First-principles data

DFT-HSE06 gives Zn4PbS2Se3 in No. 160 a computed minimum direct band gap of 1.927 eV.
SevenNet-l3i5 (machine-learned potential) predicts that the scandium indium aluminum nitride ScIn3AlN5 in No. 160 (+1% [1-100] uniaxial strain) has an energy relative to the unstrained structure of 0.674 meV atom⁻¹ and a uniaxial stress (+ tensile, − compressive) of 1.479 GPa.
PBEsol on HSE06 bands+SOC predicts that CsNaLiSb in R3m has an electron mobility averaged over all directions at 300 K of 244.3 cm²/(V s), a basal-plane component of the electron mobility tensor at 300 K of 250.3 cm²/(V s), an electron mobility μe in the c direction at 300 K of 232.3 cm²/(V s), a p-type carrier mobility at 300 K (orientational average) of 30.61 cm²/(V s), a μh in the basal plane at 300 K of 44.44 cm²/(V s) and an out-of-plane (c-axis) hole mobility at 300 K of 2.937 cm²/(V s).
r2SCAN+SOC predicts that TlLi2AsI6 in No. 148 has a volume per atom of 37.9 Å³/atom.
DFT-PBEsol gives the barium lutetium iron oxide Ba2LuFeO6 in No. 225 (remark: not the ground state) a ΔHf of -2.58 eV/atom.
DFT-PBEsol predicts that the tantalum nickel aluminum germanide Ta2Ni4Al3Ge3 in No. 139 (remark: without LO-TO splitting) has a highest Γ-point phonon frequency of 324 1/cm.
DFT-HSE06 gives MoCo in Pmma a ΔHf of 0.48 eV/atom.
DFT-HSE06 gives Al2Cd4AsPN8 in No. 6 a computed band gap of 2.19 eV.
sX-LDA predicts that the aluminum zirconium oxide Al2ZrO5 in No. 63 (-0.5% (001) biaxial strain) has a computed band gap of 6.33 eV.
optB88-vdW+U predicts that the chromium tin oxide CrSnO2 in No. 194 (+1.5% (11-20) biaxial strain, out-of-plane dimension fixed) has an electronic density of states near the Fermi level (within about 0.2 eV) of 0.104 states/eV per atom, a spin polarization P close to the Fermi level of 1.02 % and a maximum spin magnetic moment on a single atom of 3.036 μ_B.
When TiSrO3 (perovskite, I4/mcm) is measured, the band gap is 3.25 eV (single crystal, 8 K, time-gated photoluminescence). DFT-HSE06 gives tetragonal TiSrO3 (+1% [100] uniaxial strain) a computed band gap of 3.31 eV.
GW (G0W0 from r2SCAN) gives the calcium indium gallium telluride Ca2In3GaTe8 in No. 6 (+3.6% (010) biaxial strain) a computed band gap of 1.75 eV.
When ZrN (Fm-3m) is measured, the formation enthalpy is -87 kcal/mol, or -1.89 eV/atom (298 K). DFT-r2SCAN gives ZrN in P-62m a ΔHf of -1.63 eV/atom.
DFT (LDA) predicts that SnCuSeS2 in No. 12 (remark: doubtful: it includes the strain energy of another functional's geometry) has a ΔHf of -0.25 eV/atom.
optPBE-vdW gives the zirconium telluride Zr2Te in No. 194 an electronic density of states near the Fermi level (within about 0.2 eV) of 0.477 states/eV per atom.
r2SCAN+D4 predicts that ordered In0.5Ga0.5Se in No. 156 has a volume per atom of 27.1 Å³/atom.